DFT results

* Sr3Sc2Cu2O5Se2 (I4/mmm): DD-PBE0 theoretical E_gap 2.90 eV [experimental value: band gap = 2.9 eV]
* Ga2 Pd2 Sc1 Y1 (P-3m1): r2SCAN+SOC theoretical E_gap 0.00 eV